* CrFeCoAg (No. 216): PET-OMat-S (machine-learned potential) V/N 14.0 Å3/atom
* pentlandite nonacobalt octasulfide, biaxial ε∥ = -0.75%, (110) plane: PBEsol V/N 13.1 Å3/atom; vs expt.: unstrained Co9S8 (Fm-3m): volume = 14.39 Å³/atom (diffraction)